Computed values

Task: estimate the r²SCAN result for Hg2ZnAu6Pt3 [Cmm2] (+2% biaxial strain in the (100) plane).
Answer: volume 17.4 Å3/atom

Experiment gives Ag2KPS4 (I-42m) a volume of 22.56 Å³/atom (diffraction).
Task: estimate the r2SCAN+D4 result for Ag2KPS4 [I-42m].
Answer: volume 22.2 Å3/atom